Computed values

At the DFT-r2SCAN level, indium monobismuthide (P-6m2) (remark: doubtful: the k-mesh, or the interpolation on it, may be too coarse) shows a unit cell dimension a of 3.401 angstrom, a lattice parameter c of 5.943 angstrom and an avg. NN distance r_NN of 3.401 angstrom.
At the PET-OMAD-S (machine-learned potential) level, Mo3SiC (Cmcm) (remark: doubtful: the cell is unstable against strain in DFT) shows a bulk modulus K of 239 GPa.
At the DFT-HSE06 level, AlB2-type titanium diboride (uniaxial strain ∥ [11-20]: +3.6%, transverse dimensions constant) shows a theoretical energy band gap of 0.00 eV. Experiment gives unstrained TiB2 (P6/mmm) a band gap of 0 eV (a metal, no gap).
At the DFT-r2SCAN level, Cd2Hg4Se3S3 (P1) (+1% biaxial strain in the (010) plane) shows a longest Se–neighbour distance in the first coordination sphere of 2.695 angstrom and a relative change in the (010) interplanar spacing of -1.063 %.
At the HISS level, W2Pt4Ni3 (C2/m) (+2.4% [100] uniaxial strain) shows a theoretical energy band gap of 0.00 eV.
At the DFT-r2SCAN level, Ti4O5 (I4/m) shows an electronic density of states near the Fermi level (within about 0.2 eV) of 0.429 states/eV per atom.
According to MACE-MPA-0 (machine-learned potential), CsPdBr3 (P63/mmc) has a lowest Γ-point phonon frequency excluding acoustic modes (imaginary reported as negative) of 24.95 1/cm.
At the DFT (LDA) level, Zn2OCl2 (Fddd) (+0.5% uniaxial strain along [001]) shows a theoretical energy band gap of 2.36 eV.
According to DFT-PBEsol, Fe2PdNi5 (Pbam) (under biaxial strain of +1% in the (001) plane) has a volume per atom of 11.3 Å^3/atom.
At the MS2 level, Pb2GaNbO6 (Fm-3m) shows a theoretical energy band gap of 2.74 eV.
According to optB88-vdW, cadmium(II) selenide (P63/mmc) has a C33 of 109.1 GPa, a C44 of 8.18 GPa, a polycrystalline Poisson's ratio ν (Hill average) of 0.399, a v_L (polycrystal) of 3.491 km/s, a transverse acoustic velocity v_T in polycrystalline form of 1.430 km/s and a θ_D from the mean sound velocity of 166.7 K. In experiments on CdSe (P63mc), the Poisson's ratio is 0.38 (polycrystal, 295 K, from pulse-echo speeds of sound), the longitudinal speed of sound is 3.63 km/s, the transverse speed of sound is 1.54 km/s (300 K) and the Debye temperature is 181 K.
At the SCAN level, TaNbC2 (P2/m) (P2/m order) shows an electronic density of states near the Fermi level (within about 0.4 eV) of 0.323 states/eV per atom.
At the DFT-PBEsol level, BaRuO3 (P21/m) (on the lattice of SrRuO3) shows a bulk modulus K of 197 GPa.
According to DFT-PBEsol, half-Heusler NiMnSb (F-43m) (under biaxial strain of +1.5% in the (001) plane) has a ρ of 7.811 g/cm3, an avg. NN distance r_NN of 2.533 angstrom, a shortest center-to-vertex distance in the Ni coordination polyhedron of 2.533 angstrom, a longest Ni–neighbour distance in the first coordination sphere of 2.533 angstrom and a relative change in the (001) interplanar spacing of -1.411 %. As measured, unstrained NiMnSb (C1_b half-Heusler, F-43m) has a density of 7530 kg/m³.
At the DFT-r2SCAN level, KAg3S2 (R-3m) shows a heat of formation of -0.36 eV per atom.
At the r²SCAN+rVV10 level, Mo3Se2Te4 (P-6m2) shows a heat of formation of -0.42 eV per atom.
According to PET-OMat-S (machine-learned potential), D022 VPt3 (I4/mmm) has a C44 of 131.7 GPa, a polycrystalline Poisson's ratio ν (Hill average) of 0.323, a v_L (polycrystal) of 4.567 km/s, a transverse acoustic velocity v_T in polycrystalline form of 2.337 km/s and a θ_D from the mean sound velocity of 316.6 K.
At the DFT-r2SCAN level, Ni3Au (P63/mmc) shows a C13 of 131.4 GPa, a C33 of 313.7 GPa, a C44 of 50.50 GPa, a maximum local spin moment of 0.714 μB, a polycrystalline Poisson's ratio ν (Hill average) of 0.374 and a v_L (polycrystal) of 4.494 km/s.
At the DFT-r2SCAN level, HfTaZr (I4mm) shows a volume per atom of 21.0 Å^3/atom.
At the DFT-PBEsol level, Ag2MgSiO4 (I-4) shows a photon energy at which the absorption coefficient reaches 10 μm⁻¹ of 3.938 eV, a 589 nm reflectivity of 12.73 %, a refractive index n (λ = 589 nm) of 2.093, an optical extinction coefficient at a wavelength of 589 nm of 0.163, a refractive index n (λ = 193 nm) of 2.189 and an optical extinction coefficient at a wavelength of 193 nm of 0.895.
At the HSE12s level, WCrPt6 (Pmm2) shows a theoretical energy band gap of 0.00 eV.
According to r²SCAN+rVV10, W6TeS3 (Amm2) has an electronic density of states near the Fermi level (within about 0.2 eV) of 0.690 states/eV per atom.
According to PET-OMAD-S (machine-learned potential), PtPdTe3Se (P3m1) (remark: without LO-TO splitting) has a highest-frequency Γ mode without LO–TO splitting of 193 1/cm.
At the MVS level, Mg2CoSn (P63/mmc) (under biaxial strain of -0.5% in the (0001) plane) shows an electronic density of states near the Fermi level (within about 0.2 eV) of 0.491 states/eV per atom.
At the HSE12s level, Zn2InSb2 (I4/mmm) (under biaxial strain of -2.4% in the (110) plane) shows a theoretical energy band gap of 0.00 eV.
At the DFT (LDA) level, Zn2CrSe4 (P-42m) (remark: doubtful: it includes the strain energy of another functional's geometry) shows a heat of formation of -0.29 eV per atom.
According to DFT-PBEsol, LuFe2CoC (P4/mmm) (remark: doubtful: two programs disagree under PBEsol) has a magnetic moment per atom of 0.37 Bohr magnetons per atom.
According to r²SCAN+D3(BJ), C16H12O2Se9 (P-1) (lattice fixed to that of C16H12O2S9) has a theoretical energy band gap of 1.03 eV.
At the DFT-PBEsol level, Ti5Ir (Cmmm) shows a heat of formation of -0.35 eV per atom.
According to DFT-r2SCAN, TaTiNb4Ge4 (P4/m) (+1.5% biaxial strain in the (110) plane) has an electronic density of states near the Fermi level (within about 0.2 eV) of 0.507 states/eV per atom, a strain-induced change in total energy of 7.438 meV per atom and a mean in-plane stress σ_∥ (positive = tensile) of 4.834 GPa.
According to MACE-MPA-0 (machine-learned potential), CdSn3Se4 (R-3m) (R3m order with 25% unlike pairs) has a bulk modulus K of 49 GPa.
At the DFT-PBEsol level, Ti2NiAl3 (R-3m) shows a lowest Γ-point phonon frequency excluding acoustic modes (imaginary reported as negative) of 114.3 1/cm.